Computed values

We ran phonons alone in r2SCAN, at 300 K on Lu2PS (R-3m) and found that its electron MFP at room temperature from r²SCAN is 10.9 nm.
When monoclinic La2GeCl2 (C2/m) is calculated with r2SCAN+rVV10, the current spin polarisation (positive for majority spin) is 0.0 %, the root-mean-square band velocity at E_F is 3.23 10⁵ m/s, the smallest unscreened plasma frequency for any polarisation direction is 0.80 eV, the product of bulk resistivity and electron mean free path is 44.0 10⁻¹⁶ Ω m², the resistivity–mean free path product along the most favorable axis is 20.2 10⁻¹⁶ Ω m² and the ρλ along the worst axis is 134.4 10⁻¹⁶ Ω m².
When PbLa2Se4 (I-42d) is calculated with r2SCAN+rVV10 (remark: without LO-TO splitting), the highest phonon wavenumber at q = 0 (without LO–TO splitting) is 172 cm^-1.
Measurements on TaS2 (P63/mmc) find a formation enthalpy of -354 kJ/mol (powder, Kubaschewski's thermochemical tables). We ran optB86b-vdW on 2H-TaS2 (P63/mmc) and found that its E_f is -1.13 eV per atom.
When rhombohedral K4HgAs2 (R-3m) is calculated with derived from G0W0 from r2SCAN (with r2SCAN's spin-orbit coupling added), the theoretical distance of the quasiparticle gap (G₀W₀ with SOC) from 2.3 eV is 0.43 eV.
When trigonal NaCa2Rh2H9 (P-3m1) is calculated with r2SCAN meta-GGA, the r2SCAN square-wire resistivity ρ (w = 8 nm, T = 300 K) is 57.4 μΩ cm.
When rhombohedral Li4BN2Cl (R-3m) is calculated with r2SCAN meta-GGA, the crystallographic density D_x is 1.64 g/cm3.
We ran r2SCAN+rVV10 on monoclinic Br2ClF (P21/m) and found that its volume per atom is 25.2 A^3/atom.
We ran r2SCAN meta-GGA on orthorhombic Na3Pb2La3Se8 (C222) and found that its net magnetic moment μ is 0.00 Bohr magnetons per atom.
When CsBr2Cl (P4/nmm) is calculated with r2SCAN+rVV10, the volume per atom is 43.4 A^3/atom.
We ran Boltzmann equation in r2SCAN, with Ac's mass set to 139 on cubic LaAcAl2O6 (Fm-3m) (temperature: 300, grain: 20, mass of: Ac, mass: 139.0) and found that its wave-like tunneling fraction of the lattice thermal conductivity at room temperature from the Boltzmann transport equation in r2SCAN with the mass of one element altered is 7 %, its r2SCAN BTE 4ph share of heat-carrying phonon scattering at room temperature with mass substitution on one element is 15 %, its phonon MFP at 50% κ_L accumulation at room temperature from the r2SCAN BTE with the atomic mass of one element modified is 4.7 nm and its κ_l,avg (T = 300 K, grain size 20 nm, BTE/r2SCAN, mass of one species altered) is 6.29 W/mK.
When hexagonal SrZrN2 (P63/mmc) is calculated with HSE06 hybrid DFT, the theoretical smallest direct band-gap energy E_g,dir is 1.88 eV.
When rhombohedral BiCdO3 (R3) is calculated with the learned potential PET-MAD, at its own relaxed structure and not DFT's, the volume from machine-learning force field relaxation without DFT refinement is 14.46 A^3/atom, the MLIP formation energy of the MLIP-relaxed structure is -1.179 eV per atom and the energy above hull after MLIP-only relaxation is -11 meV atom⁻¹.
We ran HSE06 hybrid DFT on orthorhombic Cs2AgI5 (Pmm2) and found that its theoretical smallest direct band-gap energy E_g,dir is 1.55 eV.
When tetragonal Li4CaN2 (I41/amd) is calculated with r2SCAN meta-GGA, the volume per atom is 12.7 A^3/atom.
When tetragonal ScZr3Cd4 (I4/mmm) is calculated with DFT (PBE), the net magnetic moment μ is 0.00 Bohr magnetons per atom.